Calculated properties

| compound | symmetry | case | method | remark | result | experiment |
|---|---|---|---|---|---|---|
| Ca2 N2 Sn1 | C2/m | - | HSE | without LO-TO splitting | highest Γ-point phonon frequency 552 1/cm | - |
| La2 Ni1 O12 Sr2 W2 | R-3m | at 20 GPa | BLYP | - | max. atomic spin moment m_s 1.512 μ_B | La2 Ni1 O12 Sr2 W2 (R-3) at ambient pressure: ordered moment = 1.84 μB (for Ni, 1.7 K, neutron powder diffraction) |
| Fe1 Ga1 | Pm-3m | on the lattice of AgGa | r²SCAN | - | density of states within about 0.2 eV of the Fermi energy 1.036 states/eV per atom; average Fermi velocity 4.115 10⁵ m/s; near-E_F spin polarization -63.94 %; max. atomic spin moment m_s 3.159 μ_B | - |
| C6H10Br2HgN2S4 | P-1 | at 3 GPa | HSE06+D3 | - | longest center-to-vertex distance in the H coordination polyhedron 1.093 Å; volumetric change -15.77 % | - |
| BaCaTi2O6 | Pmm2 | +2.4% biaxial strain in the (100) plane, other dimensions held | r²SCAN | - | calculated direct band gap 3.114 eV | - |
| Ga2 Hg1 Se2 Te2 | P1 | - | GGA-PBEsol | - | hole effective mass (harmonic mean over directions) 0.174 mₑ; VRH shear modulus G 18.26 GPa; E_Hill 46.15 GPa; isotropic Poisson ratio (VRH) 0.264; aggregate compressional wave velocity V_P 3.011 km s⁻¹ | - |
| Ge1 Mn3 | P63/mmc | +1.6% uniaxial strain along [1-100] | r²SCAN | - | density of states within about 0.2 eV of the Fermi energy 0.613 states/eV per atom; near-E_F spin polarization -1.42 %; max. atomic spin moment m_s 2.396 μ_B | unstrained Ge1 Mn3 (hexagonal, P63/mmc): ordered moment = 2 μB (for Mn, neutron diffraction) |
| Si1 Ta1 Ti1 | P-62m | - | PET-OMat-S (machine-learned potential) | - | bulk modulus B 173 GPa | - |
| Al5 As4 Sb1 | Imm2 | - | r²SCAN | - | calculated direct band gap 1.208 eV | - |
| La2 O6 Pb1 Sr1 | R-3 | - | SevenNet-l3i5 (machine-learned potential) | - | VRH shear modulus G 37.61 GPa; E_Hill 96.01 GPa; stiffness matrix element C11 163.5 GPa; stiffness matrix element C12 71.97 GPa; stiffness matrix element C13 26.40 GPa; stiffness matrix element C33 102.0 GPa | - |
| Pb2MnWO6 | C2/m | spins up-up-down | BEEF-vdW | - | max. atomic spin moment m_s 4.411 μ_B; relative total energy (ferromagnetic start = 0) -18.72 meV per Mn atom | - |
| Mo1 Ti1 V2 | Immm | - | HSE | - | lowest optical-branch frequency at the BZ center (negative for an imaginary mode) 175.0 1/cm | - |
| TiAgGe2 | P4/nmm | - | PBEsol+DMFT | - | maximum long-time d-shell magnetic moment in the paramagnetic phase 0.122 μ_B; largest instantaneous d-shell magnetic moment 1.639 μ_B; m*/m_band 1.118 | - |
| Al1 Ga1 N4 Sc2 | I-4 | -3% uniaxial strain along [110] | r²SCAN | - | c-axis lattice parameter 9.348 Å; mass per unit volume 4.040 g cm⁻³; mean nearest-neighbour distance 1.955 Å; d_min(Ga–first shell) 1.968 Å; longest center-to-vertex distance in the Ga coordination polyhedron 1.973 Å; average Poisson strain 1.078 % | - |
| Al1 B1 In2 N4 | Amm2 | - | r²SCAN | - | atomic volume 11.5 Å³/atom | - |
| ScHf2As | Cmcm | - | GGA-PBEsol | - | lowest optical-branch frequency at the BZ center (negative for an imaginary mode) 74.09 1/cm | - |
| Cr1 Ta8 | I4/mmm | - | HSE12s | - | density of states within about 0.2 eV of the Fermi energy 1.027 states/eV per atom | - |
| Bi2 Sb1 Sc1 Te6 | Pm | - | rVV10 | - | atomic volume 34.4 Å³/atom | - |
| aluminum monoselenide | Fm-3m | on the lattice of InSe | r²SCAN | - | density of states within about 0.2 eV of the Fermi energy 0.527 states/eV per atom; average Fermi velocity 7.509 10⁵ m/s | - |
| Pt3Ni4 | C2/m | - | DFT-LDA | doubtful: it includes the strain energy of another functional's geometry | formation energy from the elements -0.02 eV/atom | - |
| F6 Ti1 Y1 | Fm-3m | +1% biaxial strain in the (110) plane, other dimensions held | r²SCAN | doubtful: the run may have ended in a false, metastable or unconverged electronic or spin state | mean nearest-neighbour distance 2.006 Å; d_min(F–first shell) 1.972 Å; longest center-to-vertex distance in the F coordination polyhedron 2.191 Å | - |
| S2 Se1 Te1 Zn4 | Ama2 | - | Stillinger-Weber (force field) | - | bulk modulus B 86 GPa | - |
| Pb5 S3 Te3 Zn1 | P3m1 | - | SevenNet-l3i5 (machine-learned potential) | without LO-TO splitting | highest Γ-point phonon frequency 213 1/cm | - |
| plutonium disilicide | P6/mmm | - | DFT-LDA | not the ground state | total magnetic moment per atom 1.75 μB/atom | - |